formula	space group	system	lab value	theory	remark	result
normal spinel magnesium aluminate	-	-2.4% biaxial strain in the (111) plane, other dimensions held	-	SCAN0	-	computed Eg (direct) 8.860 eV
Cs3AgO2	Ibam	-	-	MS0	doubtful	directionally averaged hole effective mass (harmonic mean) 2.981 m_0
Ti2NiAg	Fm-3m	-	-	GGA-PBEsol	-	cell volume per atom 15.0 Å³ per atom
CaTaGe	P4/nmm	-	-	HSE	-	density of states within about 0.2 eV of the Fermi energy 0.388 states/eV per atom
wurtzite lithium chloride	-	-	LiCl (Fm-3m): highest zone-centre phonon 201 cm⁻¹ (film, far-infrared transmission)	GGA-PBEsol	without LO-TO splitting	highest-frequency Γ mode without LO–TO splitting 368 cm-1
Ti2Mg	Cmcm	on the lattice of Ti2In	-	HISS+SOC	-	computed bandgap 0.00 eV
K2AcSbS4	P2/m	-	-	r2SCAN+SOC	-	cell volume per atom 28.7 Å³ per atom
Sc3Zr	P-6m2	-	-	PET-OMat-S (machine-learned potential)	-	cell volume per atom 24.3 Å³ per atom